Computed values

crystal	space group	method	bulk elastic modulus [GPa]	measured
CsFe2As2	I4/mmm, no. 139	PET-OMat-S (machine-learned potential)	32	-
CuSiSbS	R3m, no. 160	MACE-MPA-0+D3(BJ) (machine-learned potential)	63	-
tetragonal SnTiO3	-	PBEsol	77	SnTiO3 (R-3): bulk modulus = 23 GPa (synchrotron powder diffraction in a diamond anvil cell to 19 GPa)
LuNbO4	P2/c	PBEsol	164	-
Ru6Sn5P	Immm, no. 71	PET-OMat-S (machine-learned potential)	169	-
Ti2MnPt2CuIn2	P-4m2, no. 115	PBEsol	121	-
Mg4ZnSeTe4	Cm	PET-MAD-S 1.6 (machine-learned potential)	40	-
Cd2Hg2ZnSe5	I-4m2, no. 119	PET-OMAD-S (machine-learned potential)	53	-
YPt2Al	P63/mmc, no. 194	HSE06	136	-
BeOsSi	I4mm, no. 107	PBEsol	257	-
CaPt4Ag	F-43m, no. 216	PET-OMat-S (machine-learned potential)	142	-
antimony triiodide	C2/m, no. 12	rVV10	15	-